Within r2SCAN meta-GGA, Ba2NiSi3 (P-62m) is found to have an absorption cross section per unit volume of a small sphere in water from 400 to 700 nm of 14 μm²/μm³ and an absorption cross section per unit volume of a small sphere in water from 700 to 1350 nm of 8.2 μm²/μm³. Within r2SCAN meta-GGA, the 99Ru Mössbauer spectrum of Y₄Ru₇Ge₆ (No. 229) is found to have a site-averaged isomer shift δ_IS (rel. to Ru metal) of -0.34 mm/s. Within r²SCAN+rVV10, Rb₂OSeCl₄ (No. 63) is found to have an E_hull of 20 meV per atom, an atomization energy per atom of 3.04 eV atom⁻¹ and a D_calc of 3.04 g/cm^3. TaVFe2Sb2 (Pm) was studied in r2SCAN meta-GGA, where its formation energy equals -0.14 eV atom⁻¹. NaTlGaI₃ (No. 11) was studied in r²SCAN+rVV10, where its calculated energy band gap equals 1.59 eV. Within r2SCAN meta-GGA, Hf2NbNi (P4/mmm) is found to have a DOS at the Fermi level (SOC included) of 0.93 per eV per atom and a cohesive energy including spin-orbit coupling of 5.90 eV atom⁻¹. Tl₃LaSc₂Te₆ (No. 12) was studied in r²SCAN+rVV10, where its Sc–Te nearest-neighbor distance equals 2.95 angstrom, its La–Te nearest-neighbor distance equals 3.17 angstrom and its Tl–Te nearest-neighbor distance equals 3.33 angstrom. Within r²SCAN+rVV10, CdSbSe2Cl (C2/m) is found to have a barycentre of the filled part of the Se 4p band referenced to the valence band edge E_v of -2.48 eV, an occupation n_3p per Cl atom of 5.7 and a barycentre of the filled part of the Cl 3p band referenced to the valence band edge E_v of -2.55 eV. Within r2SCAN meta-GGA, Na₃Mg(CO₃)(PO₄) (No. 11) is found to have a C–O nearest-neighbor distance of 1.28 angstrom, a P–O nearest-neighbor distance of 1.53 angstrom, a Mg–O nearest-neighbor distance of 2.01 angstrom and a Na–O nearest-neighbor distance of 2.30 angstrom. Ba₃Fe₂O₅Br₂ (No. 199) was studied in HSE06 hybrid DFT, where its calculated direct band gap equals 4.48 eV. Within r2SCAN meta-GGA, SrMgPd2Ga (I-4m2) is found to have an occupation n_4d per Pd atom of 9.5, a barycentre of the filled part of the Pd 4d band referenced to the Fermi energy of -3.23 eV, an occupation n_4s per Ga atom of 1.5, a barycentre of the filled part of the Ga 4s band referenced to the Fermi energy of -6.33 eV, an occupation n_4p per Ga atom of 2.6 and a barycentre of the filled part of the Ga 4p band referenced to the Fermi energy of -2.82 eV. Within r²SCAN+rVV10, Ca2YHfSb4 (P2/m) is found to have a (ρλ)_max (worst transport axis) of 63.8 ×10⁻¹⁶ Ω m². Within r2SCAN meta-GGA, AgSiTeO₆ (No. 15) is found to have an average volume per atom of 11.4 Å³/atom. V₈Cr (No. 139) was studied in r2SCAN meta-GGA, where its average volume per atom equals 13.1 Å³/atom. LaRu₂Sb₂ (No. 129) was studied in r2SCAN meta-GGA, where its occupation n_5d per La atom equals 2.1, its barycentre of the filled part of the La 5d band referenced to the Fermi energy equals -2.37 eV, its occupation n_4f per La atom equals 0.2, its barycentre of the filled part of the La 4f band referenced to the Fermi energy equals -1.54 eV, its occupation n_4d per Ru atom equals 7.6 and its barycentre of the filled part of the Ru 4d band referenced to the Fermi energy equals -2.05 eV. Within r2SCAN meta-GGA, Sr5Ga5Si (P-6m2) is found to have a CIE L* of 78, a redness (a*) of 1, a color parameter b* of -1 and a colour coordinate C* (CIELAB) of 2. MgGa2H2F6 (P-3m1) was studied in r²SCAN+rVV10, where its hole eff. mass (ab plane) equals 15 mₑ and its hole effective mass along c equals 5.6 mₑ. Within r2SCAN meta-GGA, BaAu₉Zn₃ (No. 12) is found to have an average net Bader charge per Ba atom of 1.36 e, an average net Bader charge per Au atom of -0.34 e and an average net Bader charge per Zn atom of 0.57 e. ScVO₂Cl₂ (No. 25) was studied in HSE06 hybrid DFT, where its magnitude of the largest V magnetic moment within atomic spheres equals 1.56 Bohr magnetons. NiPd(BO₃)₂ (No. 148) was studied in r²SCAN+U, where its paramagnetic Curie temperature θ_p equals -11 K. CaAsP₂ (No. 2) was studied in r2SCAN meta-GGA, where its C45 equals -7.8 GPa, its C46 equals 8.2 GPa and its C56 equals 5.3 GPa. EuSn₂P₂ (No. 166) was studied in r²SCAN+rVV10, where its absorption cross section per unit volume of a small sphere in water from 400 to 700 nm equals 7.7 μm²/μm³ and its absorption cross section per unit volume of a small sphere in water from 700 to 1350 nm equals 3.4 μm²/μm³. Ba₂Fe₆O₁₁ (No. 58) was studied in r²SCAN+U, where its average volume per atom equals 14.1 Å³/atom. As measured, Ba2Fe6O11 (Pnnm) has a volume of 13.97 Å³/atom (diffraction). Within r²SCAN+U, Na3Ca2PuO6 (C2/m) is found to have an occupation n_6d per Pu atom of 1.7, a barycentre of the filled part of the Pu 6d band referenced to the valence band edge E_v of -2.91 eV, an occupation n_5f per Pu atom of 4.6, a barycentre of the filled part of the Pu 5f band referenced to the valence band edge E_v of -1.48 eV, an occupation n_2p per O atom of 5.1 and a barycentre of the filled part of the O 2p band referenced to the valence band edge E_v of -1.90 eV. α-strontium cyanamide (No. 62) was studied in r²SCAN + spin-orbit coupling, where its valence-band spin splitting Δ_v equals 0.00 meV, its linear spin-splitting coefficient for holes equals 0.00 eV Å, its energy separation of the spin-split conduction bands equals 0.00 meV and its SOC-induced spin-splitting parameter α (conduction band) equals 0.00 eV Å. Within r²SCAN+rVV10, KNpCl₅ (No. 15) is found to have a calculated direct band gap of 1.62 eV and a bandgap calculated with spin–orbit coupling (SOC) of 1.51 eV. LiAc₂RuO₆ (No. 12) was studied in r²SCAN shifted to the HSE06 gap, where its refractive index at 589 nm nearly normal to the bc plane equals 2.41, its RI at 589 nm (vibration direction 45° from b) equals 2.42 and its refractive index (589 nm, 45° from c) equals 2.46. LuNiC₂ (No. 38) was studied in r2SCAN meta-GGA, where its occupation n_5d per Lu atom equals 2.1, its barycentre of the filled part of the Lu 5d band referenced to the Fermi energy equals -4.62 eV, its occupation n_4f per Lu atom equals 14, its barycentre of the filled part of the Lu 4f band referenced to the Fermi energy equals -5.17 eV, its occupation n_3d per Ni atom equals 8.7 and its barycentre of the filled part of the Ni 3d band referenced to the Fermi energy equals -3.06 eV. Within r2SCAN meta-GGA, CaSn(SO4)3 (R3c) is found to have an average net Bader charge per Ca atom of 1.72 e, an average net Bader charge per Sn atom of 2.77 e, an average net Bader charge per S atom of 4.12 e and an average net Bader charge per O atom of -1.40 e. Within r²SCAN+rVV10, VS₂Br₂ (No. 2) is found to have an average spin moment m_s per V site including the moments it induces of 1 Bohr magnetons. Within r2SCAN meta-GGA, O3-sodium titanium disulfide (No. 166) is found to have an ε″ (interband, 3 eV) of 3.8 and an ε″ (interband, 5 eV) of 8.8. Within r2SCAN meta-GGA, CaGa₂P₂ (No. 194) is found to have a calculated dE_g^dir/d ln V of -6.18 eV and a modulus of hydrostatic compression of 71.4 GPa.